Simulation summary

trigonal NbW3Se7Te [#156]; LDA; calculated electronic band gap 0.0 eV
AsTaO4 [P-4m2]; SevenNet-0 (machine-learned potential); formation energy from the elements -1.8 eV per atom
Mn3CoNi12 [P4/mmm]; SevenNet-0 (machine-learned potential) (remark: without LO-TO splitting); top zone-centre optical mode 286 1/cm
cubic Sn2MnReO6 [#225], constrained to the Pb2MnReO6 lattice; r²SCAN (remark: doubtful); magnetization M 0.4 μB/atom
trigonal Sb2AlNAs2 [#164]; PET-OMAD-S (machine-learned potential); Hill shear modulus 30.46 GPa; isotropic Young's modulus in the Voigt–Reuss–Hill (VRH) scheme 82.33 GPa; C11 128.0 GPa; C12 86.01 GPa; C13 69.63 GPa; C33 125.4 GPa
hexagonal YbPt5 [#191], uniaxial strain ε = +0.8% along [0001]; r²SCAN; cell length a 5.305 Å; unit-cell edge length c 4.427 Å; volumetric mass density 17.68 g/cm^3; ⟨d_NN⟩ 2.734 Å; min. Pt–1NN distance 2.652 Å; longest Pt–X distance (X = first-shell neighbor) 2.691 Å
monoclinic C8H4N2 [#14], at 2 gigapascals; HSE06+D3; longest H–X distance (X = first-shell neighbor) 1.080 Å; dilatation ΔV/V -11.60 %
Pt3FeNi4 [Pmm2]; AM05; density of states within about 0.2 eV of the Fermi energy 1.383 states/eV per atom; electron spin polarization in an energy window around E_F -58.71 %; maximum local spin moment 2.853 μB
orthorhombic Ag2HgSnSe4 [#31], uniaxial strain ε = +1% along [001]; r²SCAN; volume 28 A^3/atom; vs lab value: unstrained Ag2HgSnSe4 (Pmn21): volume = 27.13 Å³/atom (diffraction)
orthorhombic WMoC [#29], uniaxial strain ε = +1.6% along [001]; MACE-MPA-0 (machine-learned potential); volume 13 A^3/atom
rhombohedral Ta6W [#148]; r²SCAN; cell length a 12.27 Å; unit-cell edge length c 2.857 Å; volumetric mass density 16.98 g/cm^3; ⟨d_NN⟩ 2.809 Å
rhombohedral Ga2Al5P4As3 [#160]; r²SCAN; electron effective mass 0.34 m_0
CsInCdCl6 [P312]; r²SCAN; C33 18.81 GPa; C44 6.50 GPa; Poisson's ratio (Hill) 0.338; v_L (polycrystal) 2.869 km/s; transverse wave speed c_T in a polycrystalline solid 1.418 km/s; Debye temperature from elastic constants 146.3 K
Sn3Si2 [R-3m], at 1.5 GPa; r²SCAN; density of states within about 0.2 eV of the Fermi energy 0.029 states/eV per atom
tetragonal ordered Rb0.5Na0.5BaP [#115]; AM05 (remark: without LO-TO splitting); top zone-centre optical mode 210 1/cm
trigonal CoCu3Al6 [#156]; PBEsol; volume 14 A^3/atom